Within PBEsol, Sc2GaAl3N6 in Cm (-0.5% uniaxial strain along [100]) is found to have a V/N of 9.5 Å^3/atom.
TaGeSi in I4mm (+1% uniaxial strain along [110]) was studied in PET-OMat-S (machine-learned potential), where its V/N equals 15.7 Å^3/atom.
MgO was studied in LDA, where its V/N equals 9.2 Å^3/atom. When it is measured, the volume is 9.34 Å³/atom (diffraction).
Sn3C2Ge in I-4m2 was studied in PET-OMat-S (machine-learned potential), where its V/N equals 20.4 Å^3/atom.